According to DFT (PBEsol), Mg₂Y₂ZnAu₃ [I4mm, tetragonal] has a volume of 20 Å³/atom. According to r2SCAN-L, CaMg₆Sc [P6̄m2, hexagonal] has a volume of 24 Å³/atom. According to r2SCAN+rVV10, Ag₃Sn [I4/mmm, tetragonal] has a volume of 18 Å³/atom. Experiment gives Ag3Sn (Pmmn) a volume of 18.49 Å³/atom (diffraction). According to r2SCAN+SOC, TaMoB₂ [C2, monoclinic] has a volume of 11 Å³/atom. At the AM05 level, CaPd₃B [P4mm, tetragonal] shows a volume of 15 Å³/atom. At the DFT (PBEsol) level, Ga₃Al₃P₂Sb₄ [P3m1, trigonal] shows a volume of 26 Å³/atom. According to DFT (PBEsol), ordered GaAs₀.₅Sb₀.₅ [P4/nmm, tetragonal] has a volume of 21 Å³/atom. According to DFT (r2SCAN), Pb2GeSi7 [R3m] has a volume of 24 Å³/atom. According to r2SCAN+D3(BJ), ordered InSe₀.₇₅S₀.₂₅ [R3m, rhombohedral] (+1% isotropic strain within the (0001) plane) has a volume of 29 Å³/atom. At the r2SCAN+rVV10 level, Cd₃HgSSe₃ [Pm, monoclinic] shows a volume of 28 Å³/atom. At the BLYP level, Rb₄AgH₅ [R3̄m, rhombohedral] shows a volume of 24 Å³/atom. According to DFT (r2SCAN), CsYS2 [P63/mmc] has a volume of 29 Å³/atom. According to hybrid DFT (HSE06), TaZr2TiN4 [Pmm2] has a volume of 11 Å³/atom. According to DFT (PBEsol), SiGe₄C [P3m1, trigonal] has a volume of 19 Å³/atom. According to DFT (r2SCAN), PbTiO₃ [Imma, orthorhombic] has a volume of 12 Å³/atom. As measured, PbTiO3 (P4mm) has a volume of 12.63 Å³/atom (diffraction). At the SCAN+rVV10 level, Ba₄H₄ICl₃ [I4mm, tetragonal] shows a volume of 24 Å³/atom.